r2SCAN run on Cu3Au-type La3In, without spin polarization finished: mean atomic volume = 32.6 Å^3/atom [experiment: La3In (Pm-3m): volume 32.88 Å³/atom (diffraction)]
PBE run on Hf(SeO3)2 [P21/c] finished: mean atomic volume = 16.9 Å^3/atom
r2SCAN run on OsBr4 (osmium tetrabromide) [Cmmm] finished: mean atomic volume = 29.7 Å^3/atom
r²SCAN+rVV10 run on Mg1 Mn1 Se2 [I-42d] finished: mean atomic volume = 25.3 Å^3/atom
r2SCAN run on fcc lead finished: mean atomic volume = 31.2 Å^3/atom [experiment: volume 30.32 Å³/atom (diffraction)]
r2SCAN run on Li1 O4 Sc1 Zr1 [P4_322] finished: mean atomic volume = 12.6 Å^3/atom
r2SCAN run on Ba1 S6 V3 [P-31m] finished: mean atomic volume = 23.3 Å^3/atom
PBE run on F3 Ga2 O9 P3 [P1] finished: mean atomic volume = 18.3 Å^3/atom
r2SCAN run on Mg1 Na3 Nb1 O5 [P-1] finished: mean atomic volume = 11.1 Å^3/atom
r²SCAN+rVV10 run on Cu2SnBr6 [R-3] finished: mean atomic volume = 27.0 Å^3/atom
PBE run on Ni1 Ta1 W2 [P4/nmm] finished: mean atomic volume = 15.3 Å^3/atom
r²SCAN+rVV10 run on trirutile Ta2VO6 finished: mean atomic volume = 11.4 Å^3/atom [experiment: volume 11.05 Å³/atom (diffraction)]